{"compound": "V2Co2Au", "space_group": "P4/mbm", "method": "r²SCAN", "lattice constant a [Å]": 6.817, "lattice constant c [Å]": 2.710}
{"compound": "niobium titanium selenide Nb2TiSe6", "space_group": "No. 12", "system": "two-dimensional crystal, 1L", "method": "HSE06+D3(BJ)", "theoretical band gap [eV]": 0.00}
{"compound": "Cs2SnZn2Te4", "space_group": "C2/m", "method": "HSE", "lattice constant a [Å]": 17.10, "lattice constant b [Å]": 4.547, "lattice constant c [Å]": 8.975, "density [g/cm³]": 5.165, "mean distance to the nearest neighbour [Å]": 2.980, "β of the conventional cell [°]": 109.0}
{"compound": "Cu3PSe4", "space_group": "No. 121", "system": "point defect Sb_P, site fraction 1/5", "method": "HISS", "theoretical widest gap near the Fermi level [eV]": 1.573, "theoretical gap between filled and empty levels [eV]": 1.573, "lab value": "undoped Cu3PSe4 (Pmn21): band gap = 1.35 eV (optical band gap)"}